Simulation summary

With HSE06, we obtain for CsSr2Cl5 in Imm2 a computed direct band gap of 6.11 eV.

With HSE06, we obtain for TlCs2F5 in P4/mmm a computed direct band gap of 5.04 eV.

With HSE06, we obtain for Ca3PI3 in Pm-3m a computed direct band gap of 2.10 eV.

Calculations on NaSbF6 (sodium antimony hexafluoride) in R-3 with HSE06 yield a computed direct band gap of 7.83 eV, a ρ_calc of 3.04 g/cm^3 and an E_compound − E_competing phases of -211 meV atom⁻¹.

Calculations on KHClF in Ima2 with HSE06 yield a computed direct band gap of 6.54 eV.

With HSE06, we obtain for HfBaN2 in P4/nmm a computed direct band gap of 2.28 eV. When it is measured, the smallest direct gap is 2.18 eV (298 K, diffuse reflectance).

Calculations on AcCs2Br5 in Pnma with HSEsol yield a computed direct band gap of 5.64 eV, a computed band gap including spin-orbit coupling of 5.46 eV, a ρ_calc of 4.75 g/cm^3 and an E_compound − E_competing phases of -30 meV atom⁻¹.

With HSE06, we obtain for TaThO4Cl in C2/m a computed direct band gap of 5.66 eV.